[VASP (PBE, half hole)] Si–Si(O) dimer terminated by HO– (left) and –F (right) at a strain of +0.5%: O 1s chemical shift = -0.31 eV, Si 2p XPS shift of the right-hand atom = 1.28 eV
[r²SCAN+D4] 1T-ZrTe2: formation enthalpy = -1.06 eV atom⁻¹; vs observed: formation enthalpy = -294.1 kJ/mol (powder, 298.15 K, fluorine combustion calorimetry)
[r2SCAN] Cs2MgBeCl6 (#164): total magnetic moment per atom = 0.00 μ_B/atom
[r2SCAN] MgSc2O4 (#227): atomic volume = 11.9 Å³/atom
[PBE] La2Au (001) (#62): E_vac − EF = 2.65 eV
[r²SCAN+rVV10] CsLaTe2 (R-3m): atomic volume = 42.9 Å³/atom
[r²SCAN+rVV10] Cs3I2Cl (#164): formation enthalpy = -1.94 eV atom⁻¹
[PBE] La2Rh (I4/mcm): mass density = 7.44 g/cm^3, decomposition energy ΔEd (compound minus competing phases) = 104 meV/atom, cohesive energy = 5.20 eV atom⁻¹, total density of states (TDOS) at EF = 1.37 per eV per atom
[PBEsol, of the electrons alone] CaRuZnH6 (#216): index of refraction = 2.566, double refraction = 0.000
[r²SCAN+rVV10] La4Sn3Sb8 (40-1) (#12): γ_surf = 0.75 J/m^2
[r2SCAN] Ca3Ti2Ta2N8 (#12): mass density = 6.09 g/cm^3, decomposition energy ΔEd (compound minus competing phases) = 29 meV/atom, cohesive energy = 6.16 eV atom⁻¹
[r²SCAN solubilities by mass action, with pair-diffusion equations] Ge with an initial Ga concentration of 4×10²⁰ cm⁻³ to a depth of 30 nm and a bulk P concentration of 1×10¹⁷ cm⁻³ after 0.004 s of diffusion at 850 °C: active dopant concentration at zero depth = 39.9 10¹⁹ cm⁻³
[r2SCAN] LaPdAs (P63/mmc): calculated E_gap = 0.00 eV
[the RPA on formation and cohesion (on PBEsol's orbitals)] PdH (Fm-3m): ΔEf^RPA = 0.00 eV atom⁻¹, RPA cohesive energy = 2.94 eV atom⁻¹; vs observed: cohesive energy = 3.29 eV per atom
[r2SCAN] TbPtP (P-6m2), (11-22) surface: γ_surf = 1.29 J/m^2
[r2SCAN] CaPtBe (#194): total magnetic moment per atom = 0.00 μ_B/atom